Simulation summary

Crystal  Symmetry  System  Method  Remark  Result  experiment
As3 Sn4  R-3m, no. 166  gallium substituting for tin (3-fold site), 1 of 16 replaced  r²SCAN  doubtful: the average over energy may be far from the value at the Fermi level itself, and can even change the other way  DOS within ~0.4 eV of E_F 0.335 states/eV per atom  -
Ge1 Pd1 Pt1 Si1  Pm, no. 6  gallium substituting for germanium (site 2 of 2), x_Ga = 12.5%  r²SCAN+rVV10  -  DOS within ~0.4 eV of E_F 0.256 states/eV per atom  -
N5 Nb1 Ta4  Amm2, no. 38  oxygen substituting for nitrogen (site 4 of 5), x_O = 20%  GGA-PBEsol  -  DOS within ~0.4 eV of E_F 0.265 states/eV per atom  -
SrPd2BiP  Fmm2  -  GGA-PBEsol  -  DOS within ~0.4 eV of E_F 0.471 states/eV per atom  -
ZrHfSi2  P21/m  In substituting for Si (next to 3 Hf, 2 Si and 4 Zr), 1 in 16  LDA  -  DOS within ~0.4 eV of E_F 0.314 states/eV per atom  -
δ-WN  P-6m2, no. 187  oxygen substituting for nitrogen, 1 of 18 replaced  r²SCAN  -  DOS within ~0.4 eV of E_F 0.435 states/eV per atom  -
TaNbRu6  P4/mmm  neutral Ta vacancy, 32-atom cell  BLYP  -  DOS within ~0.4 eV of E_F 1.160 states/eV per atom  -
ThPt2Si2  Immm  neutral N interstitial, under -1.2% of biaxial strain in the (100) plane, 25-atom cell  r²SCAN  -  DOS within ~0.4 eV of E_F 0.425 states/eV per atom  -
α-Co  P6_3/mmc, no. 194  -  r²SCAN  -  DOS within ~0.4 eV of E_F 0.798 states/eV per atom; spin polarization near the Fermi level -70.39 %; largest atomic spin magnetic moment 1.795 μB  ordered moment = 1.71 μB (powder, for Co)
NbWSe4  P-6m2  -  LDA  -  DOS within ~0.4 eV of E_F 0.420 states/eV per atom  -
As1 Si1 Ta1  P4/nmm, no. 129  neutral boron interstitial, 24-atom simulation cell, +1% equibiaxial strain parallel to (001)  GGA-PBE  -  DOS within ~0.4 eV of E_F 0.245 states/eV per atom  -
Co1 Ni2 Si6  Immm, no. 71  copper substituting for silicon (next to 2 Co and 2 Ni), 1 of 24 replaced  GGA-PBE  -  DOS within ~0.4 eV of E_F 0.211 states/eV per atom  -
Ag1 Al3  Pm-3m, no. 221  -  TPSS  doubtful  DOS within ~0.4 eV of E_F 0.396 states/eV per atom  -
Pd8In2Se  P4/mmm  -  GGA-PBEsol  -  DOS within ~0.4 eV of E_F 0.357 states/eV per atom  -
Ba1 O6 Ru1 Sr1 Zr1  Pmmm, no. 47  -  WC  -  DOS within ~0.4 eV of E_F 0.339 states/eV per atom; spin polarization near the Fermi level -15.69 %; largest atomic spin magnetic moment 0.952 μB  -
Si3 V1 W3 Zr2  Amm2, no. 38  -  GGA-PBE  -  DOS within ~0.4 eV of E_F 0.695 states/eV per atom  -
Co4 Cu3  P3m1, no. 156  -  optB86b-vdW  -  DOS within ~0.4 eV of E_F 0.827 states/eV per atom; spin polarization near the Fermi level -48.77 %; largest atomic spin magnetic moment 1.578 μB  -
Nb1 O4 Zr1  P-4m2, no. 115  -  GGA-PBEsol  doubtful  DOS within ~0.4 eV of E_F 0.503 states/eV per atom  -
Ge9Sn  R3m  -  r²SCAN  -  DOS within ~0.4 eV of E_F 0.036 states/eV per atom  -
C5 Ta4 Zr1  R-3m, no. 166  -  GGA-PBE  -  DOS within ~0.4 eV of E_F 0.277 states/eV per atom  -
Cu  Fm-3m  neutral H interstitial, 27-atom cell  SCAN  -  DOS within ~0.4 eV of E_F 0.276 states/eV per atom  -
Sn2GeSi  Pmm2  As substituting for Sn (next to 2 Ge and 2 Sn), under +0.5% of biaxial strain in the (001) plane ({001} on the underlying tetragonal axes), 25% As  LDA  -  DOS within ~0.4 eV of E_F 0.330 states/eV per atom  -
Cu2TlTe2  I4/mmm  -  GGA-PBE  -  DOS within ~0.4 eV of E_F 0.387 states/eV per atom  -
Ir1 Mn3  P6_3/mmc, no. 194  -  GGA-PBE  -  DOS within ~0.4 eV of E_F 1.075 states/eV per atom  -